Calculated properties

crystal  symmetry  case  functional  remark  result  experiment
InLaOSe2 (100)  No. 129  8.2 Å thin film  HSEsol  -  computed Eg (direct) 2.317 eV  -
InScLa2O6 (010)  No. 14  5.7 Å thin film  LDA  -  computed Eg (direct) 2.860 eV  -
CsRbBr2F2  I4mm  (100) surface, 8.3 Å film  r²SCAN  -  computed Eg (direct) 1.818 eV  -
NiS2  No. 14  two-dimensional structure, 1L  vdW-DF3-opt2  -  computed Eg (direct) 1.321 eV  -
ZnHg2STe2 (100)  No. 119  10.9 Å thin film  HSE06  -  computed Eg (direct) 1.269 eV  -
Zn2Hg2CdSe5  No. 119  -  HISS  -  computed Eg (direct) 1.281 eV; orientationally averaged effective hole mass (harmonic average) 0.230 m0  -
LaPSe (110)  No. 62  10.3 Å thin film  HISS+SOC  -  computed Eg (direct) 1.304 eV  -
SnHf2SSe5  No. 8  -  LDA  doubtful: the gap is so narrow that the bands may be crossed or inverted  computed Eg (direct) 0.400 eV  -
AuLiH2 (11-20)  No. 166  4.7 Å thin film  rev-vdW-DF2  -  computed Eg (direct) 2.145 eV  -
AlGaSrSe4 (100)  No. 125  11.5 Å thin film  HISS  -  computed Eg (direct) 3.574 eV  -
NbS2F2  P-1  sheet, 1 layer  HISS  -  computed Eg (direct) 3.393 eV  -
CuAuCs2Se2 (010)  No. 12  8.1 Å thin film  HSE06  -  computed Eg (direct) 1.160 eV  -
Cu2SiS3 (010)  No. 44  10.8 Å thin film  HSE06  -  computed Eg (direct) 1.380 eV  bulk Cu2SiS3 (Cc): band gap 2.56 eV (powder)
MgCa2O3 (001)  No. 71  9.8 Å thin film  GW (G₀W₀@PBEsol)  doubtful  computed Eg (direct) 3.758 eV  -
MoWSSe3  No. 26  two-dimensional structure, layer count 3  HSE12+SOC  -  computed Eg (direct) 1.461 eV  -
K2CdSbH  P21/m  (010) surface, 9.6 Å film  rMS-RPBEl  -  computed Eg (direct) 1.645 eV  -
HfGeO4  P-421m  (100) surface, 4.6 Å film  WC  -  computed Eg (direct) 2.879 eV  -
ZnRaPF  No. 129  -  r²SCAN+D4  -  computed Eg (direct) 0.604 eV  -
ScSbTe3  Pnma  -  r²SCAN  -  computed Eg (direct) 0.884 eV  -
LaCsSTe  No. 160  -  HSE06  -  computed Eg (direct) 2.835 eV  -
CaP4  No. 14  -  HISS  -  computed Eg (direct) 2.059 eV; orientationally averaged effective hole mass (harmonic average) 0.625 m0  -
Cd2MgS3 (100)  No. 36  6.1 Å thin film  HSE06  -  computed Eg (direct) 3.439 eV  -
SnPb4Te5  No. 139  -  HSE03  -  computed Eg (direct) 0.788 eV  Pb0.8Sn0.2Te (alloy, Fm-3m): band gap 0.21 eV (300 K, p-type, near-surface region, from extrapolation of capacitance curve, electrolyte capacitance-voltage)
Ge2SeTe (010)  No. 8  10.1 Å thin film  LAK  -  computed Eg (direct) 1.057 eV  -
HgZn2Te3  Imm2  (010) surface, 13.2 Å film  HSE06  -  computed Eg (direct) 1.747 eV  -
CoAc4Cl5 (100)  No. 71  8.0 Å thin film  HSE06  -  computed Eg (direct) 0.444 eV  -
BiInCs2I6 (10-10)  No. 148  10.2 Å thin film  HSE06  -  computed Eg (direct) 1.639 eV  -
ZnMgSe2 (110)  No. 33  10.7 Å thin film  r²SCAN+rVV10  -  computed Eg (direct) 2.513 eV  -
Zn2HgCd2Se5  No. 160  -  r²SCAN+D4  -  computed Eg (direct) 0.592 eV  -
AlGaAsSb (010)  No. 26  7.2 Å thin film  PBEsol  -  computed Eg (direct) 0.431 eV  -
Bi2CaO4  No. 166  two-dimensional structure, 1L  sX-LDA  -  computed Eg (direct) 3.979 eV  -
ZnCd4Te5 (010)  No. 8  9.0 Å thin film  r²SCAN  -  computed Eg (direct) 1.921 eV  bulk ZnCd4Te5 (alloy, F-43m): band gap 1.57 eV (300 K, optical transmission cut-on)